Calculated properties

Al_Zn in ordered Mg0.5Zn0.5O (space group Amm2) (12.5% Al doping, -0.5% biaxial strain in the (10-10) plane) was studied in DFT-PBEsol, where its cell parameter a equals 4.260 Å, its b-axis lattice constant equals 3.458 Å, its c equals 6.059 Å, its avg. dopant–NN distance (5 neighbors) equals 1.888 Å and its per-atom volume change ΔV/V0 equals 0.051 %.
Within DFT-r2SCAN, B1 magnesium selenide is found to have a cell parameter a of 5.464 Å, a ρ_calc of 4.206 g cm⁻³, a mean distance to the closest neighbouring atom of 2.732 Å and a minimum interatomic distance of 2.732 Å. In the lab, it shows a = 5.45 Å (rock-salt, 298 K) and a density of 4.2 g/cm³ (rock salt).
Hf3Ge2 (space group P4/mbm) was studied in DFT-PBEsol, where its cell parameter a equals 7.076 Å and its c equals 3.650 Å. Experimentally, Hf3Ge2 (P4/mbm) has a = 7.06, c = 3.72 Å (U3Si2 type).
TaSiAs (space group P4/nmm) was studied in DFT-PBEsol, where its cell parameter a equals 3.480 Å and its c equals 7.850 Å. When it is measured, a = 3.499, c = 7.857 Å (diffraction).
Within DFT-r2SCAN, Ag_Cd in intermetallic Li2AuCd (space group Fm-3m) (1 of 8 replaced) is found to have a cell parameter a of 6.294 Å, an avg. dopant–NN distance (8 neighbors) of 2.657 Å and a per-atom volume change ΔV/V0 of -0.789 %.
Within DFT-PBEsol, Zr substituting for Ti in Ti2CuAl (space group Cmmm) (6.25% Zr) is found to have a cell parameter a of 5.355 Å, a b-axis lattice constant of 7.707 Å, a c of 2.891 Å, an avg. dopant–NN distance (12 neighbors) of 2.816 Å and a per-atom volume change ΔV/V0 of 1.358 %.
Within DFT-PBEsol, intermetallic RhCo (space group C2/m) is found to have a cell parameter a of 9.410 Å, a b-axis lattice constant of 2.622 Å, a c of 4.461 Å, a ρ_calc of 11.04 g cm⁻³, a mean distance to the closest neighbouring atom of 2.529 Å and a β (conventional cell) of 117.8 °.
Within DFT-PBEsol, nickel gallium antimonide (Ni2GaSb) (space group Pmn2_1) is found to have a cell parameter a of 3.666 Å, a b-axis lattice constant of 5.513 Å, a c of 5.834 Å, a ρ_calc of 8.701 g cm⁻³, a mean distance to the closest neighbouring atom of 2.421 Å and a minimum interatomic distance of 2.383 Å.